* wurtzite ZnTe, +1% (0001) biaxial strain: DFT (PBE) (remark: doubtful) mean electronic relative permittivity 8.831; vs experiment: unstrained ZnTe (F-43m): electronic permittivity 7.28
* Pb₅STe₄ (I4/mmm, tetragonal), at 1.5 GPa: PET-OMat-S (machine-learned potential) volume 32.7 Å³ per atom
* B2 RuTa: r2SCAN meta-GGA lattice constant a 3.159 Å, density 14.86 g/cm³, mean distance to the nearest neighbour 2.735 Å; vs experiment: a = 3.187 Å (diffraction); RuTa (L1_0, P4/mmm): density 14.83 g/cm³
* Mo₃P (I-42m, tetragonal), +1% (001) biaxial strain: PET-OMAD-S (machine-learned potential) volume 14.4 Å³ per atom; vs experiment: unstrained Mo3P (I-42m): volume 14.46 Å³/atom (173 K, diffraction)
* In3PSb2 (Imm2), -0.75% uniaxial strain along [100]: revPBE+D3 energy relative to the unstrained cell 0.359 meV/atom, uniaxial stress, positive in tension -0.478 GPa
* GeSi₁₁ (Cm, monoclinic): GFN1-xTB (tight binding) lowest optical phonon at the zone centre (negative if imaginary) 81.62 cm⁻¹
* TaYO₄ (P-4m2, tetragonal): DFT (PBEsol) lowest optical phonon at the zone centre (negative if imaginary) -157.4 cm⁻¹, mean electronic relative permittivity 5.922, long-wavelength refractive index (mean over directions) 2.433, birefringence (extraordinary less ordinary index) -0.262
* Cd3HgS2Se2 (Cm): DFT (PBE) formation energy -0.51 eV per atom